TaSi (Pnma, #62), +1% uniaxial strain along [001] by DFT (PBEsol) => volume 15.1 Å³/atom
LuSc<sub>5</sub>N<sub>6</sub> (P-3m1, #164) by hybrid DFT (HSE06) => volume 11.7 Å³/atom
TiRu<sub>2</sub>IrAl<sub>2</sub> (Cmmm, #65) by PET-OMat-S (machine-learned potential) => volume 14.0 Å³/atom
L12 TiIr<sub>3</sub> by TPSS => volume 14.4 Å³/atom; vs measured: volume = 14.36 Å³/atom (diffraction)
C15 TiCo<sub>2</sub> (Fd-3m, #227), +1% biaxial strain in the (110) plane by hybrid DFT (HSE06) => volume 11.8 Å³/atom; vs measured: unstrained TiCo2 (Fd-3m): volume = 12.55 Å³/atom (diffraction)
Zr<sub>6</sub>NiInGa (P-6, #174) by DFT (r2SCAN) => volume 20.8 Å³/atom
InGaSb2 (R3m) by hybrid DFT (HSE06) => volume 32.0 Å³/atom
Sn<sub>2</sub>Te<sub>5</sub> (C2/m, #12) by DFT (PBEsol) => volume 33.1 Å³/atom